We ran PW91 on α-lithium iodate and found that its volume is 13.4 Å³ per atom. In the lab, it shows a volume of 13.44 Å³/atom (diffraction).

We ran PBEsol on ordered Hf0.25Ti0.75O2 (space group Cm) (+2.4% biaxial strain in the (001) plane) and found that its hole mass (harmonic mean over directions) is 1.374 m_e and its mean in-plane stress, positive in tension is 6.370 GPa.

When InBAsSb (space group Pm) is calculated with SevenNet-0 (machine-learned potential), the volume is 22.9 Å³ per atom.

We ran rev-vdW-DF2 on germanium difluoride (GeF2) (space group P212121) (-4.5% biaxial strain in the (100) plane) and found that its lattice constant a is 4.987 Å, its lattice constant b is 4.971 Å, its lattice constant c is 7.589 Å, its density is 3.905 g/cm³, its mean distance to the nearest neighbour is 1.915 Å and its shortest distance from F to its first shell of neighbours is 1.914 Å. When GeF2 (P212121) is measured, a = 4.682, b = 5.158, c = 8.312 Å (diffraction, on the paper's own axes). When unstrained GeF2 (orthorhombic, P212121) is measured, the density is 3.64 g/cm³ (298 K).

When gold(I) iodide (AuI) (space group P42/ncm) (+4.5% biaxial strain in the (001) plane) is calculated with LDA, the volume is 30.9 Å³ per atom. In experiments on unstrained AuI (P42/ncm), the volume is 32.48 Å³/atom (diffraction).

We ran PBEsol on Sr3ZrOsO7 (space group I4mm) and found that its volume is 13.8 Å³ per atom.

When IrCo3Si8 (space group R-3m) (at 7.5 GPa) is calculated with GFN1-xTB (tight binding), the volume is 13.8 Å³ per atom.

When HfPtSe4 (space group C2/m) (+1% biaxial strain in the (100) plane) is calculated with HSEsol, the calculated band gap is 0.53 eV.

We ran PET-OMat-S (machine-learned potential) on Cu3Au-type ScPt3 (remark: without LO-TO splitting) and found that its highest zone-center phonon frequency is 220 cm⁻¹.

When VNbC2 (space group Imma) is calculated with PBE, the density of states within about 0.4 eV of the Fermi level is 0.497 states/eV per atom and the energy relative to the R-3m order is 16.65 meV/atom.

When a 2D slab of tin ditelluride (SnTe2) is calculated with SevenNet-0 (machine-learned potential) (remark: without LO-TO splitting), the highest zone-center phonon frequency is 133 cm⁻¹.

When Al7P4As3 (space group R3m) (R3m order with 14% unlike pairs) is calculated with PBE, the formation energy is -0.56 eV per atom.

We ran PBE on B2 AuZn (space group Pm-3m) and found that its volume is 16.2 Å³ per atom. Measurements on it find a volume of 15.58 Å³/atom (diffraction).

We ran TPSS on a 2D slab of Sb6STe8 (+2.4% biaxial strain in its plane) and found that its electron affinity is 4.63 eV.

We ran PBEsol+D4 on KNa2LiO2 (space group I4mm) (remark: doubtful: the cell is unstable against strain in DFT) and found that its elastic constant C11 is 65.47 GPa, its elastic constant C12 is 1.19 GPa, its elastic constant C13 is 26.10 GPa, its elastic constant C33 is 64.61 GPa and its elastic constant C44 is -6.67 GPa.

When a sheet of SnSe (-1% biaxial strain in its plane) is calculated with PW91, the mean electron effective mass is 0.12 electron masses.

We ran PBE on HfWN2 (space group P4/mmm) and found that its volume is 10.9 Å³ per atom.

When MgZn2-type ScFe2 (spins alternating (11-20) planes) is calculated with PBEsol, the density is 6.688 g/cm³ and the mean distance to the nearest neighbour is 2.501 Å.

When Pt3PdSi4 (space group Pm) is calculated with PBEsol, the volume is 14.8 Å³ per atom.

When IrPt2PdSi4 (space group Pm) is calculated with PBE, the volume is 15.0 Å³ per atom.

When CoIn3 (space group P63/mmc) is calculated with SevenNet-0 (machine-learned potential) (remark: without LO-TO splitting), the highest zone-center phonon frequency is 194 cm⁻¹.

When LiZn (space group Pm-3m) is calculated with PBEsol, the volume is 14.0 Å³ per atom. Experimentally, LiZn (Fd-3m) has a volume of 15.14 Å³/atom (diffraction).

We ran PET-MAD-S 1.6 (machine-learned potential) on ordered Mg0.5Zn0.5F2 (space group Cmmm) (+1.6% uniaxial strain along [010]) and found that its lowest optical phonon at the zone centre (negative if imaginary) is 66.96 cm⁻¹.

When CuAu-type copper indium sulfide (+2% uniaxial strain along [100]) is calculated with PBE, the energy relative to the unstrained cell is 1.643 meV/atom.

We ran PBE on PdSn4 (space group Ccce) (remark: doubtful) and found that its density of states within about 0.2 eV of the Fermi level is 0.418 states/eV per atom.

We ran PBEsol on ferroelectric LiNbO3 (space group R3c) and found that its hole mass (harmonic mean over directions) is 1.887 m_e.

When zinc-blende lithium bromide is calculated with PBE+D3(BJ), the bulk modulus is 22 GPa. As measured, LiBr (Fm-3m) has a bulk modulus of 24.1 GPa (ultrasonic).

We ran PBE+D3(BJ) on ordered GeS1.4Se0.6 (space group P3m1) and found that its formation energy is -0.29 eV per atom.

We ran PBEsol on Ba2PCl (space group R-3m) (-1.6% uniaxial strain along [11-20]) and found that its volume is 33.7 Å³ per atom. Experiment gives unstrained Ba2PCl (R-3m) a volume of 35.15 Å³/atom (diffraction).

We ran PBEsol on ordered Sn0.25Si0.75O2 (space group C2) (at 5 GPa) and found that its calculated smallest direct gap is 3.199 eV.

When CuAu-I Al0.5In0.5As (+1.6% uniaxial strain along [110], other dimensions held) is calculated with PET-OMAD-S (machine-learned potential), the energy relative to the unstrained cell is 1.639 meV/atom and the uniaxial stress, positive in tension is 1.316 GPa.

When Mg2TlZn (space group F-43m) is calculated with r²SCAN, the formation energy is 0.14 eV per atom.